GaSeBr7 (Pc): calculated and measured properties

Volume. Calculations give 33.73 Å³/atom with r2SCAN+D3(BJ), 33.39 Å³/atom with r2SCAN+rVV10, 33.66 Å³/atom with SevenNet-l3i5+D3(BJ) (machine-learned potential) and 33.45 Å³/atom with rev-vdW-DF2. Experiment gives 33.69 Å³/atom (208 K, diffraction).